InGa3AsSb3 in P3m1, trigonal
functional: r2SCAN-L
R(589 nm): 41.94 %
optical constant n at 589 nm: 4.487
extinction coefficient κ (λ = 589 nm): 0.898
optical constant n at 193 nm: 0.794
extinction coefficient κ (λ = 193 nm): 2.245

silver tetrathioarsenate (Ag3AsS4) in Pmn21, orthorhombic
functional: DFT (PBEsol)
remark: doubtful: the gap is so narrow that the bands may be inverted
effective mass of electrons: 0.08 m_0

Ga3Al5PAs7 in R3m, rhombohedral
functional: MACE-MPA-0 (machine-learned potential)
bulk modulus K: 79 GPa

KCuC2 in P4/mmm
functional: hybrid DFT (HSE06)
formation enthalpy: 0.23 eV per atom

Ca2Ir2Al7Cd in P2/m, monoclinic
functional: DFT (PBEsol)
formation enthalpy: -0.49 eV per atom

Cs2PdHgBr6 in I4/mmm, tetragonal, -1% strain applied along the [100] axis
functional: GW (G0W0 from PBEsol)
calculated band gap Eg: 2.23 eV

La2Cu2AlGa5 in Amm2, orthorhombic, +1.2% strain applied along the [001] axis
functional: hybrid DFT (HSE06)
cell volume per atom: 19.4 Å³/atom

lithium niobite (LiNbO2), -3% strain applied along the [1-100] axis
functional: hybrid DFT (HSE06)
cell volume per atom: 9.2 Å³/atom
measured: unstrained LiNbO2 (P63/mmc): volume = 9.66 Å³/atom (diffraction)

KNiSbBr2Cl4 in C2, monoclinic
functional: DFT (PBEsol)
remark: doubtful
effective mass of electrons: 3.63 m_0

chalcopyrite zinc tin diarsenide in I-42d, tetragonal, +0.8% strain applied along the [110] axis
functional: hybrid DFT (HSE06)
mean ε_trans: -0.187 %

VHg in R-3m, rhombohedral
functional: AM05
remark: not the ground state
DOS within ~0.2 eV of EF: 1.204 states/eV per atom
avg. Fermi velocity vF: 2.742 10⁵ m/s
spin polarisation near the Fermi level: 8.56 %
maximum local spin moment: 0.431 μB
total-energy difference E − E_P21/m: 205.1 meV per atom

W2RuNi2Si4 in P3m1
functional: WC
DOS within ~0.2 eV of EF: 0.427 states/eV per atom

CaAgAl4Ge2 in R-3m, rhombohedral
functional: DFT (r2SCAN)
cell volume per atom: 20.4 Å³/atom

RbCrTe2O8 in P-3
functional: DFT (r2SCAN)
remark: doubtful
direction-averaged hole mass mh (harmonic mean): 8.498 m_0

TaCu3Al2 in P63/mmc, hexagonal
functional: DFT (PBEsol)
lowest Γ-point phonon frequency excluding acoustic modes (imaginary reported as negative): 51.63 cm-1

Pb7Si in P-4m2, tetragonal
functional: DFT-LDA
remark: doubtful: it includes the strain energy of another functional's geometry
formation enthalpy: 0.35 eV per atom

CsCoS2 in Immm, orthorhombic
functional: PBEsol+DMFT
largest local d moment surviving at long times in the paramagnet: 0.676 μB
maximum equal-time d-shell moment: 1.664 μB
mass enhancement m*/m: 1.648

LaInH6 in R-3m, rhombohedral
functional: vdW-DF3-opt1
formation enthalpy: -0.05 eV per atom

Cu5Zn4In in P4/mmm, +0.8% uniaxial strain along [110]
functional: MACE-MPA-0 (machine-learned potential)
cell volume per atom: 13.9 Å³/atom

discandium trisulfide (Sc2S3) in Fddd, orthorhombic, at a pressure of 1 GPa
functional: DFT (r2SCAN)
direction-averaged hole mass mh (harmonic mean): 0.472 m_0

CaMgAuSi2 in I-4m2
functional: r2SCAN-L
cell volume per atom: 19.3 Å³/atom

KTlIn2ICl3 in Pm
functional: DFT (PBEsol)
calculated band gap Eg: 2.06 eV

tungsten(IV) selenide (WSe2) in P-6m2, hexagonal, +3.6% [11-20]/[1-100] shear strain
functional: mTASK
direction-averaged hole mass mh (harmonic mean): 0.903 m_0
measured: WSe2 (monolayer, P63/mmc): hole mass = 0.45 m_e (monolayer, temperature dependence of Shubnikov-de Haas oscillation amplitude)

AlB2-type tantalum diboride
functional: DFT (PBEsol)
DOS within ~0.2 eV of EF: 0.326 states/eV per atom
avg. Fermi velocity vF: 8.903 10⁵ m/s
VRH shear modulus G: 214.4 GPa
Young's modulus E in the Hill approximation: 525.7 GPa
elastic tensor component C11: 627.5 GPa
elastic tensor component C12: 151.0 GPa
measured: shear modulus = 228 GPa (powder), Young's modulus = 478 GPa (ceramic, 298 K, extrapolated to zero porosity)